Computed values

PET-OMat-S (machine-learned potential) gives trigonal C6Si5Sn (P3m1, trigonal) a bulk modulus of 183 GPa.
WC gives orthorhombic Ge2NiPt (Pmc2_1, orthorhombic) (-0.8% biaxial strain in the (001) plane) a density of states within about 0.2 eV of the Fermi level of 0.294 states/eV per atom.
GFN1-xTB (tight binding) gives Pb5Se3Te2 (C2/m) a volume of 27.5 Å³ per atom.
revPBE gives trigonal Ga2InPSb2 (P3m1, trigonal) (on the lattice of Ga2InAsSb2) a density of states within about 0.2 eV of the Fermi level of 0.101 states/eV per atom.
LDA gives orthorhombic CdSSeSn (Pmm2, orthorhombic) a density of states within about 0.2 eV of the Fermi level of 0.163 states/eV per atom.
HSE06 gives trigonal GaN2Sb (P3m1, trigonal) a calculated band gap of 0.63 eV.
PBE gives tetragonal CuPt (P4/mmm, tetragonal) (at 12 GPa) a volume of 13.3 Å³ per atom.
r2SCAN gives La3Ti2AlO9 (P4/mmm) (+1% biaxial strain in the (100) plane) a density of states within about 0.4 eV of the Fermi level of 0.330 states/eV per atom, an energy relative to the unstrained cell of 2.929 meV/atom and a mean in-plane stress, positive in tension of 3.825 GPa.
MACE-MPA-0 (machine-learned potential) gives trigonal AlGa2NP2 (P3m1, trigonal) an energy of formation of -0.33 eV per atom.
PBEsol gives In2GaAlSb4 (Pm) a calculated band gap of 0.00 eV.
PBE gives orthorhombic strontium difluoride (SrF2) (Pmc2_1, orthorhombic) an energy relative to the fluorite structure of 199.1 meV/atom.
r²SCAN+D3(BJ) gives hexagonal ordered In0.5Ga0.5S (P-6m2, hexagonal) (remark: without LO-TO splitting) a top optical phonon of 347 cm⁻¹.
PBE predicts that trigonal As3Ga5InP3 (P3m1, trigonal) (remark: doubtful: it includes the strain energy of another functional's geometry) has an energy of formation of -0.30 eV per atom.
HSE06@PBE gives Cs3TlCl6 (Fm-3m) a calculated band gap of 3.81 eV.
PW91 gives rhombohedral ordered TiPtGe0.5Si0.5 (R3m, rhombohedral) (+2% biaxial strain in the (11-20) plane) a hole mass (harmonic mean over directions) of 0.674 m_e.
PBEsol gives rocksalt magnesia (-2.4% biaxial strain in the (001) plane, other dimensions held) a mean electronic relative permittivity of 3.215, a long-wavelength refractive index (mean over directions) of 1.793 and a birefringence (extraordinary less ordinary index) of 0.016. As measured, unstrained MgO (Fm-3m) has an electronic permittivity of 2.95 (table mostly at 300 K) and a refractive index of 1.7366 (at 589 nm, isotropic).
GFN1-xTB (tight binding) gives trigonal C6Si5Zr (P3m1, trigonal) a hole mass (harmonic mean over directions) of 1.254 m_e.
PBE gives a free-standing 2D crystal of ordered GeTe0.75S0.25 (+0.8% biaxial strain in its plane) an ionization potential of 4.44 eV.
PBE gives cubic Ni7Ru (Im-3m, cubic) (on the lattice of Fe7Ru) a net moment of 0.62 μB per atom.
rev-vdW-DF2 gives alpha-molybdenum(IV) telluride (-0.75% biaxial strain in the (0001) plane) a lattice constant a of 3.508 Å, a lattice constant c of 14.12 Å, a density of 7.752 g/cm³, a mean distance to the nearest neighbour of 2.727 Å, a shortest distance from Mo to its first shell of neighbours of 2.727 Å and a longest distance from Mo to its first shell of neighbours of 2.727 Å. Experimentally, unstrained MoTe2 (P63/mmc) has a density of 7.7 g/cm³. Experimentally, unstrained MoTe2 (P63/mmc) has a = 3.52, c = 13.91 Å (single crystal, 100 K, single-crystal X-ray diffraction).
PBE predicts that hexagonal ordered Hf0.25Zr0.75N (P-6m2, hexagonal) has a lattice constant a of 3.182 Å, a lattice constant c of 10.97 Å, a density of 8.773 g/cm³ and a mean distance to the nearest neighbour of 2.287 Å.
PET-MAD-S 1.6 (machine-learned potential) predicts that a free-standing 2D crystal of indium zinc sulfide (ZnIn2S4) (+2.4% biaxial strain in its plane) (remark: without LO-TO splitting) has a top optical phonon of 376 cm⁻¹.
optB86b-vdW gives monoclinic C3GePb2 (C2/m, monoclinic) a density of states within about 0.4 eV of the Fermi level of 0.352 states/eV per atom.
PBEsol gives tetragonal AlCd2 (I4/mmm, tetragonal) (on the lattice of AlAu2) (remark: doubtful) a mean Fermi velocity of 12.53 10⁵ m/s.
PET-OMat-S+D3(BJ) (machine-learned potential) predicts that AsSb3Se2Te4 (R3m) has an energy of formation of -0.13 eV per atom.
optB86b-vdW gives HgSiN2 (P-6m2) a volume of 14.8 Å³ per atom.
r2SCAN predicts that trigonal ordered Mg0.5Zn0.5O (P3m1, trigonal) (+1.5% biaxial strain in the (0001) plane) (remark: doubtful: it includes the strain energy of another functional's geometry) has an energy relative to the unstrained cell of 8.686 meV/atom.
PBE predicts that fluorite cadmium(II) fluoride (at 4 GPa) has a calculated band gap of 3.18 eV. In the lab, CdF2 (Fm-3m) at ambient pressure shows a band gap of 7.8 eV (an indirect gap, at an unstated temperature).
PBE predicts that tetragonal Fe2IrPd (P4/mmm, tetragonal) (-1.6% biaxial strain in the (001) plane) has a volume of 13.4 Å³ per atom.
r2SCAN gives L21 GaMnNi2 a net moment of 1.16 μB per atom. As measured, GaMnNi2 (Fm-3m) has a saturation moment per atom of 1.04 μB (L21, spontaneous magnetisation at 4.2 or 5 K).
r2SCAN predicts that hexagonal CaCuP (P6_3/mmc, hexagonal) (on the lattice of SrCuP) has a density of states within about 0.2 eV of the Fermi level of 0.097 states/eV per atom.
rigid-ion Morse (force field) predicts that monoclinic titanium orthosilicate (TiSiO4) (P2, monoclinic) (+3% uniaxial strain along [001], other dimensions held) has an energy relative to the unstrained cell of 3.187 meV/atom and a uniaxial stress, positive in tension of 2.284 GPa.